First-principles data

When alpha-quartz SiO2 [P3121] (at 2 GPa) is calculated with LAK, the V/N is 12 A^3/atom. As measured, SiO2 (P3221) at ambient pressure has a volume of 12.56 Å³/atom (diffraction).